{"formula": "Co3SiGe2", "sg": "P-3m1", "xc": "MS2", "total magnetic moment per atom [μB/atom]": 0.45}
{"formula": "tetragonal Zn3Ga2Ge3N8", "sg": "No. 81", "xc": "PET-OMat-S (machine-learned potential)", "Voigt–Reuss–Hill shear modulus [GPa]": 94.85, "Hill Young's modulus EH [GPa]": 237.2, "c11 [GPa]": 240.1, "c12 [GPa]": 116.5, "c13 [GPa]": 120.9, "c33 [GPa]": 229.4}
{"formula": "Cu3Al", "sg": "I4/mmm", "case": "Pd substituting for Cu (site 2 of 2), 16.7% Pd", "xc": "vdW-DF-cx", "average DOS within approximately ±0.4 eV of the Fermi level [states/eV per atom]": 0.313}
{"formula": "CoPS", "sg": "P21/c", "case": "(110) surface, 11.3 Å film", "xc": "vdW-DF3-opt1", "work function Φ [eV]": 5.11}
{"formula": "triclinic Re2SSe3", "sg": "No. 2", "xc": "r2SCAN+D3(BJ)-ATM+SOC", "remark": "doubtful", "reciprocal of the direction-averaged inverse hole effective mass [mₑ]": 1.402}
{"formula": "rock-salt SnTe", "sg": "Fm-3m", "case": "S substituting for Te, 12.5% S", "xc": "r2SCANh", "remark": "doubtful: the cells may differ in a second way, such as a distortion that only some of them made, so their differences needn't come from the stated change", "theoretical ε(lowest unoccupied) − ε(highest occupied) [eV]": 0.352}
{"formula": "ScCd3InO6", "sg": "R3m", "case": "Zn substituting for In, 1 in 4", "xc": "WC", "remark": "doubtful: it includes the strain energy of another functional's geometry", "substitutional energy [eV]": 2.60}
{"formula": "orthorhombic CaMg5Ga2", "sg": "No. 71", "xc": "HSE06", "remark": "doubtful: it includes the strain energy of another functional's geometry", "formation energy per atom [eV per atom]": -0.19}
{"formula": "tetragonal BaMgBiF", "sg": "No. 129", "case": "(100) facet, 13.9 Å film", "xc": "HSE06", "theoretical smallest direct gap [eV]": 1.334, "measured": "bulk BaMgBiF (LaOAgS-type (1111) tetragonal, P4/nmm): band gap = 0.9 eV (powder, diffuse reflectance)"}
{"formula": "CaMgP2Se6", "case": "neutral Mg-on-Se antisite in a sheet, 30-atom cell", "xc": "HSE06", "remark": "doubtful", "IP [eV]": 6.04}
{"formula": "trigonal Sr3Pd4Bi2Sb2", "sg": "No. 164", "case": "antimony-site tin (SnSb), 25% Sn", "xc": "r2SCAN", "lattice parameter a [angstrom]": 4.766, "cell length c [angstrom]": 14.52, "average distance from the dopant site to its 10 nearest neighbors [angstrom]": 3.221, "atomic volume change ΔΩ/Ω0 [%]": 0.970}
{"formula": "tetragonal TaNbPd", "sg": "No. 129", "xc": "PBEsol", "incompressibility [GPa]": 209}